DFT results

DFT (PBE) gives hcp Ag (P63/mmc) (started as hcp) a volume of 18.0 Å³/atom. Experimentally, it has a volume of 17.81 Å³/atom (diffraction).